Simulation summary

NiSb2O6 in P42/mnm
functional: HSE06 hybrid DFT
calculated smallest direct band-gap energy E_g,dir: 2.85 eV
calculated E_gap with SO coupling: 2.85 eV
measured: NiSb2O6 (tetragonal trirutile, P42/mnm): band gap 3.2 eV (powder, nanostructure, UV-vis absorption)

SrPTe3 in P21/c
functional: HSE06 hybrid DFT
calculated smallest direct band-gap energy E_g,dir: 1.96 eV
calculated E_gap with SO coupling: 1.77 eV
calculated E_g^dir (with SOC): 1.91 eV

NbOI2Cl in C2, No. 5
functional: HSE06 hybrid DFT
calculated smallest direct band-gap energy E_g,dir: 1.88 eV
calculated E_gap with SO coupling: 1.72 eV
calculated E_g^dir (with SOC): 1.74 eV

Sr2SnAsP in P21/m, No. 11
functional: HSE06 hybrid DFT
calculated smallest direct band-gap energy E_g,dir: 1.08 eV
calculated E_gap with SO coupling: 0.77 eV
calculated E_g^dir (with SOC): 1.07 eV

Gd3UO7 in P-1
functional: r2SCAN+U
calculated smallest direct band-gap energy E_g,dir: 2.29 eV
calculated E_gap with SO coupling: 2.00 eV

Cs2Er2PuS6 in C2/m, No. 12
functional: HSE06 hybrid DFT
remark: 4f levels left out
calculated smallest direct band-gap energy E_g,dir: 2.20 eV

Ca2PbSnCl8 in P2/m, No. 10
functional: r2SCAN+rVV10
calculated smallest direct band-gap energy E_g,dir: 3.45 eV
calculated E_gap with SO coupling: 2.97 eV

KSnSb in P63mc, No. 186
functional: HSE06 hybrid DFT
calculated smallest direct band-gap energy E_g,dir: 0.78 eV
calculated E_gap with SO coupling: 0.64 eV
calculated E_g^dir (with SOC): 0.68 eV
measured: band gap 0.54 eV (powder, diffuse reflectance)

LiBiO2 in Ibam, No. 72
functional: HSE06 hybrid DFT
calculated smallest direct band-gap energy E_g,dir: 3.17 eV
calculated E_gap with SO coupling: 2.98 eV
calculated E_g^dir (with SOC): 3.01 eV

Fe6Ti4O15 in P-1, No. 2
functional: HSE06 hybrid DFT
calculated smallest direct band-gap energy E_g,dir: 1.34 eV

Cs3ErY2S6 in C2/m, No. 12
functional: HSE06 hybrid DFT
remark: 4f levels left out
calculated smallest direct band-gap energy E_g,dir: 3.39 eV

SrHTe in R3m
functional: HSE06 hybrid DFT
calculated smallest direct band-gap energy E_g,dir: 3.53 eV
calculated E_gap with SO coupling: 2.80 eV
calculated E_g^dir (with SOC): 3.32 eV